Calculated properties

According to r²SCAN+D3(BJ), the (100) SrAgGe3 surface [I4mm] (film 9.1 angstroms in thickness) has a workfunction of 3.7 eV.

At the HSE12 level, Be2Hg2STe3 [Pmm2] shows a computed width of the largest electronic gap close to EF of 1.234 eV and a computed HOMO-LUMO gap of 1.234 eV.

According to rev-vdW-DF2, Ga2S5 [I4/m] has a computed bandgap energy of 2.0 eV.

At the r²SCAN level, Sn2Ge2SeTe3 [Cm] shows a formation energy from the elements of -0.2 eV atom⁻¹.

According to GGA-PBEsol, a neutral Li-on-Zn antisite in Li4ZnN2 [R-3m] (28-atom cell) (remark: doubtful) has a net magnetic moment of the simulation cell (spin only) of 0.436 μB and a largest single-site spin moment (m_max) of 0.069 μB.

According to r²SCAN, the (110) Mo4Cr5 surface [I4/mmm] (film 18.9 angstroms in thickness) has a computed bandgap energy of 0.0 eV.

According to SG4, Ge replacing Ga (GeGa) (site 1 of 2) in In4Ga2PAs5 [Pm] (with 12.5% germanium) has a computed HOMO-LUMO gap of 0.000 eV.

According to GGA-PBEsol, Cd replacing Cu (CdCu) in Hf3Cu2Zn3 [P-62m] (1 in every 6 substituted) has a substitution energy of 1.0 eV.

According to GGA-PBEsol, the (11-20) BaAu3Si surface [R3m] (film 10.1 angstroms in thickness) (remark: doubtful: the cells may differ in a second way, such as a distortion that only some of them made, so their differences needn't come from the stated change) has a surface formation energy of 0.9 J/m^2.

According to MACE-MPA-0 (machine-learned potential), TaMoAs2 [P-3m1] has an average volume per atom of 17 Å³/atom.

According to rVV10, a sheet of Mn2SnS6 [C2/m] (1 layer) has a largest single-site spin moment (m_max) of 2.879 μB.

According to r²SCAN, the (100) MoGeSi surface [P4/nmm] (film 6.8 angstroms in thickness) has a mean nearest-neighbour distance of 2.507 angstrom, a separation of the film's two opposite outermost atomic planes of 5.215 angstrom and a smallest interatomic separation of 2.422 angstrom.

At the LDA level, Ru replacing Al (RuAl) in chalcopyrite silver aluminum sulfide (1 in every 10 substituted) shows a net magnetic moment of the simulation cell (spin only) of 1 μB and a largest single-site spin moment (m_max) of 0.626 μB.

At the GGA-PBEsol level, a (101) film of Mg5Y (about 13 Å thick ({301} on the underlying tetragonal axes), with Ca for the outermost Mg) shows a DOS within ~0.2 eV of EF of 0.874 states/eV per atom.

According to GAM, Mn2Zr3S8 [C2/m] has a magnetic moment of 0.8 μB per atom.

At the r²SCAN+D3(BJ) level, VMo2TaS8 [P-6m2] shows a DOS within ~0.4 eV of EF of 0.216 states/eV per atom, a spin polarization P close to the Fermi level of -24.06 % and a largest single-site spin moment (m_max) of 1.098 μB.

At the GGA-PBEsol level, the (110) surface of ScAg8 [I4/mmm] (18.3 Å film) shows a DOS within ~0.2 eV of EF of 0.489 states/eV per atom.

According to HSE12s, the (110) surface of Cs2SeCl6 [Fm-3m] (7.3 Å film) has a valence band maximum below the vacuum level of 7.3 eV.

According to r²SCAN, P substituting for O (4-fold site) in Cu2WO5 [C2/m] (1 in 20) has a unit-cell edge length a of 9.760 angstrom, a lattice parameter b of 6.743 angstrom, a c-axis lattice parameter of 8.311 angstrom, an average nearest-neighbor distance at the 4-coordinate dopant site of 2.203 angstrom and an atomic volume change ΔΩ/Ω0 of 7.109 %.

At the HSE06 level, B substituting for C in TaMoC2 [P-3m1] (1 in 18) shows a DOS within ~0.4 eV of EF of 0.427 states/eV per atom.

At the r²SCAN+SOC level, LaU3As4 [Pm-3m] (remark: doubtful: the cells may be in different spin or electronic states, so their differences needn't come from the stated change) shows a largest single-site spin moment (m_max) of 2.279 μB and a largest absolute orbital contribution to an atom's magnetic moment of 1.517 μB.

At the r²SCAN level, Zr replacing Ta (ZrTa) (site 3 of 4) in TaW [P-1] (1 in every 16 substituted) shows a substitution energy of 0.8 eV.

According to SCAN, the (100) surface plane of lithium zinc phosphate (LiZnPO4) [I-4] (film 11.8 angstroms in thickness) has a computed Eg (direct) of 4.500 eV.

At the HSE06 level, Zr replacing Ti (ZrTi) in Cs2Ag2TiS4 [P42/mcm] (1 in every 4 substituted) shows a computed width of the largest electronic gap close to EF of 2.604 eV and a computed HOMO-LUMO gap of 2.604 eV. As measured, undoped Cs2Ag2TiS4 (P42/mcm) has an optical gap of 2.44 eV (at an unstated temperature, from optical measurements).